YAuSi (space group P-62m), (10-10) surface, 12.0 Å film; HSE06; D(E) averaged from about 0.2 eV below to about 0.2 eV above E$_{F}$: 0.185 states/eV per atom
rhombohedral KCa$_{2}$O$_{6}$I (space group #146); HSE06; theoretical largest energy gap near the Fermi level: 4.625 eV; theoretical ε(lowest unoccupied) − ε(highest occupied): 4.625 eV
Cd2STe (space group Pmn21), (100) surface, 6.5 Å film; PBEsol; theoretical minimum vertical band gap: 1.638 eV
orthorhombic YAu intermetallic (space group #63), (100) surface plane, film 11.1 angstroms in thickness; HSE06 (remark: doubtful: it includes the strain energy of another functional's geometry); specific surface energy: 1.13 J m⁻²
trigonal manganese cobalt germanide Mn$_{2}$Co$_{3}$Ge (space group #164), (10$\bar{1}$0) surface plane, film 3.5 angstroms in thickness; PBEsol+DMFT; theoretical E$_{g}$: 0.00 eV
orthorhombic TiV$_{5}$Ag$_{8}$ intermetallic (space group #38); PBEsol (remark: doubtful); enthalpy of formation: 0.29 eV atom⁻¹
tetragonal vanadium gallium carbide V$_{6}$Ga$_{2}$C (space group #139), (101) surface plane, film 17.6 angstroms in thickness; HSE06; vacuum work function: 4.25 eV
triclinic Cs$_{2}$Cd$_{2}$OSe$_{2}$ (space group #2); HSE06; theoretical E$_{g}$: 2.52 eV
LuH2Br (space group R-3m); rVV10 (remark: doubtful); conduction-band effective mass: 0.62 m_e
In2Bi2SSeTe4 (space group Cm); HSE06+D3(BJ); theoretical E$_{g}$: 0.61 eV
tetragonal nickel germanide NiGe$_{4}$ (space group #125), (101) surface plane, film 5.7 angstroms in thickness; HSE06; D(E) averaged from about 0.2 eV below to about 0.2 eV above E$_{F}$: 0.285 states/eV per atom
monoclinic RuIr intermetallic (space group #8); HSE06; D(E) averaged from about 0.4 eV below to about 0.4 eV above E$_{F}$: 0.752 states/eV per atom
hexagonal Ta$_{3}$TeI$_{7}$ (space group #186), I-site Br (BrI) (site 2 of 3), sublattice concentration 1/28; HSE06+D3(BJ) (remark: doubtful: it includes the strain energy of another functional's geometry); substitution energy E$_{sub}$: -0.42 eV
orthorhombic vanadium oxide VO$_{2}$ (space group #61); HSE06; magnetization M: 0.33 μ_B/atom
trigonal Ti$_{6}$Si$_{2}$CF$_{6}$ (space group #162); rev-vdW-DF2; V/N: 14.3 Å³/atom
YSc6Se8 (space group I4/mmm), S substituting for Se (6-fold site), 1 in 16; r2SCAN; a: 7.719 Å; c-axis length: 10.91 Å; avg. dopant–NN distance (6 neighbors): 2.558 Å; relative change in mean atomic volume: -0.630 %
CaCoRuP2 (space group F222); SOGGA11; D(E) averaged from about 0.4 eV below to about 0.4 eV above E$_{F}$: 0.496 states/eV per atom
rhombohedral tantalum niobium nitride Ta$_{5}$NbN$_{3}$ (space group #146), neutral N-site vacancy (VN), 36-atom cell, chemical potentials of the pure elements; SCAN+rVV10 (remark: doubtful: it includes the strain energy of another functional's geometry); E$_{f}$: 2.52 eV
Zr3Ti5PN7 (space group P1), close pair; r2SCAN+rVV10; D(E) averaged from about 0.4 eV below to about 0.4 eV above E$_{F}$: 0.429 states/eV per atom
CaRh2GeP (space group I4mm); HSE06 (remark: doubtful: it includes the strain energy of another functional's geometry); enthalpy of formation: -1.07 eV atom⁻¹
hexagonal tin zinc selenide SnZnSe$_{2}$ (space group #186); rVV10 (remark: without LO-TO splitting); highest optical phonon frequency at Γ: 226 cm-1
Ti3Cu3S8 (space group R-3m), neutral Ti-on-Cu antisite (4-fold site), 28-atom cell, from the pure elements; r2SCAN; E$_{f}$: -1.86 eV
La2InGa (space group P4/mmm), (110) surface, 10.7 Å film; r2SCAN; specific surface energy: 0.86 J m⁻²
monoclinic vanadium sulfide V$_{5}$S$_{8}$ (space group #12); r2SCAN; a: 11.36 Å; unit cell dimension b: 6.683 Å; c-axis length: 8.004 Å [experiment: b = 6.65 Å (powder X-ray diffraction, on the paper's own axes)]